Calculated properties

When AlSbTe3 (R3m) is calculated with r2SCAN+rVV10, the formation energy per atom is -0.27 eV per atom.

When tetragonal Si39C41 (P-4) is calculated with DD-r2SCANH, the calculated VBM–CBM gap is 2.57 eV.

When the (010) surface of Sc4Te3Se (Cmmm) is calculated with r2SCAN, the specific surface energy is 0.39 J/m2.

When the (100) NaCl-type ThP surface is calculated with r2SCAN, the E_vac − EF is 2.92 eV.

When the (0001) surface of ReAu5Bi3Sb3As6 (P-3) is calculated with r2SCAN, the specific surface energy is 0.46 J/m2.

When the (01-1) B-type Gd2Si2O7 surface is calculated with r2SCAN, the specific surface energy is 1.16 J/m2.

We ran HSE06 on orthorhombic Th2CmO6 (Immm) and found that its calculated VBM–CBM gap is 1.53 eV.

When orthorhombic CaYSiO3N (Pnma) is calculated with r2SCAN, the bulk modulus K is 100 GPa.

When fcc Co (NSP calculation) is calculated with r2SCAN, the volume per atom is 9.9 Å³/atom. In experiments on Co (Fm-3m), the volume is 11.13 Å³/atom (diffraction).

We ran r2SCAN+rVV10 on the (001) orthorhombic RbReO4 surface (Pnma) and found that its ionisation energy is 7.67 eV.

When orthorhombic Li2WO4·H2O (Ama2) is calculated with HSE06, the calculated VBM–CBM gap is 6.85 eV.

When rhombohedral Ca7Ge2S6 (R-3m) (start: HSE06) is calculated with GW (G₀W₀@HSE06), the calculated VBM–CBM gap is 1.86 eV.